- TaN (P-62m), -0.8% uniaxial strain along [0001]: RPBE density of states within about 0.2 eV of the Fermi level 0.092 states/eV per atom
- TaPtSe4 (P2/m): optB88-vdW energy of formation -0.50 eV per atom
- GeSSe, 2D form: HSE06+D3(BJ) (remark: doubtful) ionization potential 6.36 eV
- spinel nickel(II) chromite (No. 227), +3% biaxial strain in the (001) plane: DFT-r2SCAN density 5.215 g/cm³, mean distance to the nearest neighbour 1.974 Å, shortest distance from Ni to its first shell of neighbours 1.972 Å, longest distance from Ni to its first shell of neighbours 1.972 Å, strain normal to the (001) plane -4.548 % [expt.: unstrained NiCr2O4 (spinel, Fd-3m): density 5.27 g/cm³]
- CsY2CuS4 (cesium yttrium copper sulfide) (No. 63): DFT-PBEsol bulk modulus 59 GPa
- IrPtNi6Si8 (iridium platinum nickel silicide) (No. 6), +2.4% biaxial strain in the (001) plane, other dimensions held: optB88-vdW density of states within about 0.4 eV of the Fermi level 0.288 states/eV per atom
- Al2S3 (dialuminum trisulfide) (No. 167), +3% biaxial strain in the (0001) plane: DFT-PBE lattice constant a 6.256 Å, lattice constant c 16.18 Å, density 2.728 g/cm³, mean distance to the nearest neighbour 2.438 Å, shortest distance from S to its first shell of neighbours 2.438 Å, longest distance from S to its first shell of neighbours 2.492 Å [expt.: unstrained Al2S3 (γ, R-3c): density 2.36 g/cm³]
- Ta3Hf2C5 (tantalum hafnium carbide) (No. 139): optB88-vdW density of states within about 0.2 eV of the Fermi level 0.277 states/eV per atom
- hexagonal Li3Sb (P63/mmc): PET-MAD-S 1.6 (machine-learned potential) (remark: without LO-TO splitting) top optical phonon 425 cm⁻¹
- ordered NiSi0.5Ge0.5 (No. 123): DFT-PBE energy of formation -0.14 eV per atom
- wurtzite cuprous hydride: SevenNet-0 (machine-learned potential) elastic constant C11 107.4 GPa, elastic constant C12 113.8 GPa, elastic constant C13 132.4 GPa, elastic constant C33 31.17 GPa, elastic constant C44 3.27 GPa
- ZrS2 (Fm-3m): GFN1-xTB (tight binding) bulk modulus 80 GPa [expt.: ZrS2 (P-3m1): bulk modulus 32.7 GPa (powder, synchrotron XRD without pressure medium)]